Calculated properties

SiS₂ (No. 14) / rev-vdW-DF2 / atomic volume: 22.8 A^3/atom; vs experiment: SiS2 (I-42d): volume 21.34 Å³/atom (diffraction)
CaAl₂O₄ (No. 11) / r2SCANh / atomic volume: 10.2 A^3/atom; vs experiment: CaAl2O4 (P21/c): volume 12.76 Å³/atom (diffraction)
Na2AlSn(PO4)3 (Cc) / PBE0 / atomic volume: 12.2 A^3/atom
InSbSe (No. 6) / r2SCAN+rVV10 / atomic volume: 33.4 A^3/atom
Ag₂CdGeTe₄ (No. 82) / r2SCAN+rVV10 / atomic volume: 31.7 A^3/atom
La3HfO (Pm-3m) / r2SCAN+rVV10 / atomic volume: 25.8 A^3/atom
ilmenite NaBiO3 (R-3) / HSE06+D3 / atomic volume: 13.7 A^3/atom; vs experiment: volume 14.30 Å³/atom (diffraction)
TiBi2H (R3m) / optB86b-vdW / atomic volume: 20.4 A^3/atom